We ran EAM (force field) on the Ni-Al compound NiAl5 (space group C2/m) and found that its minimum optical phonon frequency ω_min at the Γ point (imaginary modes negative) is 118.6 cm⁻¹.

When HfTi3O8 (space group P2/m) is calculated with DFT (PBEsol), the theoretical E_g^dir is 2.075 eV.

We ran DFT (PBE) on NiB (nickel monoboride) (space group Pm-3m) and found that its theoretical bandgap is 0.00 eV. In the lab, NiB (Cmcm) shows a band gap of 0 eV (metallic, no gap).

We ran DFT-LDA on Ba3ZrHf2O9 (space group P4/mmm) (+3% uniaxial strain along [001]) and found that its electron band mass is 0.48 mₑ.

When the Ag-Ni-Sn compound Ag2NiSn (space group F-43m) (-1.5% uniaxial strain along [001], other dimensions held) is calculated with DFT (PBEsol), the average DOS within approximately ±0.2 eV of the Fermi level is 0.407 states/eV per atom, the average Fermi velocity is 8.189 10⁵ m/s, the strain-induced change in total energy is 2.969 meV per atom and the σ (uniaxial, tension positive) is -2.238 GPa.

When the Co-Cu compound Co5Cu (space group P-6m2) (+1.5% biaxial strain in the (0001) plane) is calculated with DFT (PBE), the volume is 11.2 Å3/atom.

When the Pt-Cu compound Pt3Cu5 (space group P2/m) is calculated with SevenNet-0 (machine-learned potential) (remark: without LO-TO splitting), the maximum zone-center phonon frequency (no LO-TO splitting) is 236 cm⁻¹.

When Nb2VN3 (niobium vanadium nitride) (space group Cm) (+3% uniaxial strain along [001], other dimensions held) is calculated with CHGNet 0.3.0 (machine-learned potential), the strain-induced change in total energy is 7.770 meV per atom and the σ (uniaxial, tension positive) is 7.834 GPa.

We ran HSE06 hybrid DFT on A-site-ordered perovskite BaLaCo2O6 (space group P4/mmm) (remark: doubtful) and found that its magnetic moment is 0.70 μB per atom. Experimentally, BaLaCo2O6 (P4/mmm) has a saturation moment per atom of 0.4 μB (5 K, SQUID magnetometry).

When HfMoS4 (hafnium molybdenum sulfide) (space group P-6m2) is calculated with DFT-LDA, the minimum optical phonon frequency ω_min at the Γ point (imaginary modes negative) is 27.15 cm⁻¹.

We ran PBE+D3(BJ) on NbRe3S4Se4 (space group P3m1) and found that its heat of formation is -0.47 eV/atom.

We ran PET-OMat-S (machine-learned potential) on the Rh-Pt compound RhPt2 (space group Immm) and found that its heat of formation is -0.02 eV/atom.

We ran DFT (PBE) on β1-trinickel silicide (+3.6% biaxial strain in the (111) plane) and found that its minimum optical phonon frequency ω_min at the Γ point (imaginary modes negative) is 146.7 cm⁻¹.

When AuBe5-type ZrNi5 (-0.8% biaxial strain in the (111) plane) is calculated with DFT (PBE), the unit-cell parameter a is 6.682 angstrom, the density is 8.565 g/cm3, the mean nearest-neighbour distance is 2.479 angstrom, the shortest bond length from Ni to its first coordination sphere is 2.334 angstrom, the longest center-to-vertex distance in the Ni coordination polyhedron is 2.918 angstrom and the ε_⊥ (normal to the (111) plane) is 0.636 %. Experimentally, unstrained ZrNi5 (F-43m) has a = 6.71 Å (powder X-ray diffraction).

We ran DFT (PBEsol) on Ta4BC (space group P4/nbm) and found that its average DOS within approximately ±0.4 eV of the Fermi level is 0.430 states/eV per atom and its energy difference ΔE with respect to the I422 ordered configuration is -5.890 meV per atom.

When WSeTe (space group P-3m1) is calculated with HSE06@PBE, the theoretical bandgap is 1.07 eV.

We ran WC on scheelite-type sodium perrhenate and found that its electron band mass is 2.98 mₑ.

When SnO (space group Fm-3m) is calculated with CHGNet 0.3.0 (machine-learned potential), the volume is 16.8 Å3/atom. Experiment gives SnO (P4/nmm) a volume of 17.46 Å³/atom (diffraction).

We ran MS2 on AlB2-type WB2 (space group P6/mmm) (remark: without LO-TO splitting) and found that its maximum zone-center phonon frequency (no LO-TO splitting) is 899 cm⁻¹.

When CoPtNi (space group I4mm) is calculated with r2SCAN meta-GGA, the heat of formation is -0.08 eV/atom.

When BaVFeO4 (barium vanadium iron oxide) (space group Cm) is calculated with PBE+U, the maximum site-projected spin moment is 4.130 μ_B.

We ran WC on a sheet of As6SSe4Te4 (remark: doubtful: it includes the strain energy of another functional's geometry) and found that its heat of formation is -0.04 eV/atom.

When Sr (space group Im-3m) is calculated with rev-vdW-DF2, the volume is 55.3 Å3/atom. In the lab, Sr (Fm-3m) shows a volume of 56.32 Å³/atom (diffraction).

We ran PET-MAD-S 1.6 (machine-learned potential) on cubic BaF2 (space group Fm-3m) and found that its speed of sound (longitudinal, polycrystalline) is 4.488 km s⁻¹, its polycrystalline transverse sound velocity is 2.404 km s⁻¹ and its Debye temperature from elastic wave velocities is 295.6 K. Measurements on it find a longitudinal speed of sound of 4.35 km/s (fluorite, polycrystal), a transverse speed of sound of 2.284 km/s (fluorite, 298 K, Hill average, pulse superposition) and a Debye temperature of 282 K (cubic).